Simulation summary

Within DFT (PBE), the (100) surface of ordered RuP₀.₅As₀.₅ in Pmn2₁ (9.6 Å film) is found to have a work function φ of 4.9 eV.
When CaFe2As2 (122-type iron arsenide, I4/mmm) is measured, the work function is 2.7 eV ((001) face, photoemission spectroscopy). Within DFT (PBEsol), the (101) surface of collapsed tetragonal CaFe₂As₂ (11.0 Å film) (remark: doubtful) is found to have a work function φ of 4.6 eV.
Within DFT (PBE), the (010) surface of PdNiSi2 in P21/m (5.1 Å film) is found to have a work function φ of 4.5 eV.
The N_O defect in a sheet of Cd1 H2 O2 (1 in 14) was studied in DFT (PBEsol) (remark: doubtful), where its work function φ equals 3.6 eV.
A (0001)-oriented film of MgAl₂ intermetallic (about 7 Å thick ({111} on the underlying cubic axes), with Cd for the outermost Al) was studied in DFT (PBE) (remark: doubtful), where its work function φ equals 4.0 eV.
Within DFT (PBEsol), the (010) surface of ordered Zr₀.₅Ti₀.₅Si₂ in Amm2 (7.2 Å film) is found to have a work function φ of 4.4 eV.
Within DFT (PBE), the Ga_Sn defect in a sheet of zirconium tin sulfide ZrSnS₄ (16.7% Ga) is found to have a work function φ of 6.7 eV.
In experiments on Cd (P63/mmc), the work function is 4.1 eV (average value). The (101̄0) surface of hcp Cd in P6₃/mmc (10.2 Å film) was studied in DFT (PBEsol), where its work function φ equals 4.3 eV.
Within r2SCAN meta-GGA, the (010) surface of TaNb3Ru4 in Cmmm (17.8 Å film) is found to have a work function φ of 4.4 eV.
Within DFT-LDA, the (001) surface of TaW2Si6 in Fmmm (13.8 Å film) is found to have a work function φ of 4.5 eV.
A (001)-oriented film of Ta (about 10 Å thick) was studied in optB86b-vdW, where its work function φ equals 4.0 eV.
In the lab, the (001) surface of TiC (Fm-3m) shows a work function of 3.8 eV ((001) face, experiment quoted from Oshima et al.). Within DFT (PBE), the (001) surface of cubic TiC (13.0 Å film) is found to have a work function φ of 4.5 eV.
Within r2SCAN meta-GGA, a (100)-oriented film of yttrium aluminum tin germanide Y₂AlSnGe₂ (about 10 Å thick (on the ordered crystal's own axes), with Lu for the outermost Y) is found to have a work function φ of 3.6 eV.
The (100) surface of Cu6Zn in C2/m (5.1 Å film) was studied in PBEsol+D3(BJ), where its work function φ equals 4.4 eV.
A two-dimensional crystal of Ge2 S3 Sb4 Te5 in Pm (2 layers) was studied in rev-vdW-DF2 (remark: doubtful), where its work function φ equals 5.5 eV.
Within DFT (PBE), the (110) surface of ruthenium cobalt zinc germanide RuCoZnGe in F4̄3m (6.2 Å film) is found to have a work function φ of 4.4 eV.
Within r2SCAN meta-GGA, the (010) surface of ordered TiSi₀.₅Ge₀.₅ in C2/m (5.5 Å film) is found to have a work function φ of 4.1 eV.
The (112̄0) surface of cobalt nickel arsenide CoNiAs₂ in P3̄m1 (5.4 Å film) was studied in DFT (PBE), where its work function φ equals 4.9 eV.
A two-dimensional crystal of niobium tungsten telluride NbWTe₄ was studied in r2SCAN meta-GGA, where its work function φ equals 5.1 eV.
The As_S defect in a sheet of S1 Se1 Ti1 (1 in 12) was studied in DFT (PBEsol), where its work function φ equals 5.6 eV.
The (112̄0) surface of magnesium iron boride MgFeB₄ in P6/mmm (7.5 Å film) was studied in DFT (PBE), where its work function φ equals 4.3 eV.
As measured, Sb (R-3m) has a work function of 4.55 eV (polycrystal, preferred literature value). The (0001) surface of rhombohedral Sb (18.4 Å film) was studied in DFT (PBEsol), where its work function φ equals 4.3 eV.
Within optB86b-vdW, a (100)-oriented film of TaGa₂Al intermetallic (about 8 Å thick, with In for the outermost Al) is found to have a work function φ of 4.6 eV.
The (010) surface of ordered Zr₀.₅Ti₀.₅Si in Pmc2₁ (15.4 Å film) was studied in PW91, where its work function φ equals 3.8 eV.
As measured, In (tetragonal, I4/mmm) has a work function of 4.12 eV. Within DFT (PBE), the (001) surface of body-centered tetragonal In (9.1 Å film) is found to have a work function φ of 3.9 eV.
Measurements on VO2 (P21/c) find a work function of 4.81 eV. The (100) surface of rutile VO₂ in P4₂/mnm (9.1 Å film) was studied in DFT (PBE), where its work function φ equals 5.4 eV.
The Nb_W defect in a sheet of tungsten selenide WSe₂ (25% Nb) was studied in revPBE, where its work function φ equals 5.2 eV.
The (112̄0) surface of NiAs-type CrSb (3.9 Å film) was studied in DFT (PBE), where its work function φ equals 5.0 eV.
Within optB88-vdW, a (001)-oriented film of C2 Hf3 N1 (about 14 Å thick, with P for the outermost C) is found to have a work function φ of 4.6 eV.
The (100) surface of CoNiAl₂ intermetallic in P2₁ (13.8 Å film) was studied in DFT-LDA, where its work function φ equals 4.6 eV.
The (100) surface of ordered Mo₀.₅W₀.₅Si₂ in Cmmm (4.5 Å film) was studied in r2SCAN meta-GGA, where its work function φ equals 4.2 eV.
The (100) surface of C1 N1 Ti4 in Cmmm (14.1 Å film) was studied in DFT (PBE), where its work function φ equals 3.6 eV.